Sc2AgIn [P4/mmm, no. 123], at 1 GPa by r²SCAN => volume 20.9 Å³/atom
IrPt [R-3m, no. 166] by TM => volume 14.6 Å³/atom
CsRbIn2Br6 [Cm, no. 8] by PET-OMAD-S+D3(BJ) (machine-learned potential) => volume 36.9 Å³/atom
tau-MnAl [P4/mmm, no. 123], -2.4% biaxial strain in the (110) plane by SevenNet-l3i5 (machine-learned potential) => volume 12.9 Å³/atom
Rb2CdF2I2 [I4/mmm, no. 139], -0.5% biaxial strain in the (001) plane by rev-vdW-DF2 => volume 28.7 Å³/atom
Ba2ScAuO6 [Fm-3m, no. 225] by vdW-DF3-opt1 => volume 13.7 Å³/atom
Sr2MgMoO6 [Fm-3m, no. 225] by r²SCAN+D3(BJ) => volume 12.2 Å³/atom; vs lab value: Sr2MgMoO6 (P-1): volume 12.27 Å³/atom (diffraction)
BaAgF6 [R-3m, no. 166] by HSE06 => volume 15.1 Å³/atom
ZrInAl2 [P4/mmm, no. 123] by GGA-PBEsol => volume 18.5 Å³/atom
Rh2CuGa [Fm-3m, no. 225] by PET-MAD-S 1.6 (machine-learned potential) => volume 13.1 Å³/atom
CsRbSn2O3 [R-3m, no. 166], -1.6% biaxial strain in the (10-10) plane by r²SCAN+D3(BJ) => volume 23.8 Å³/atom
Au3Al [P4/mmm, no. 123] by PET-MAD-S 1.6 (machine-learned potential) => volume 16.9 Å³/atom
Rb2MoH4Br2 [I4/mmm, no. 139] by GGA-PBEsol => volume 21.5 Å³/atom
CaAgZnAl2 [Imm2, no. 44] by BEEF-vdW => volume 21.0 Å³/atom
Na2UO4 [I4/mmm, no. 139] by GGA-PBEsol => volume 15.6 Å³/atom; vs lab value: Na2UO4 (Pccn): volume 14.49 Å³/atom (diffraction)
FePdAl2 [P4/mmm, no. 123] by mBEEF => volume 12.5 Å³/atom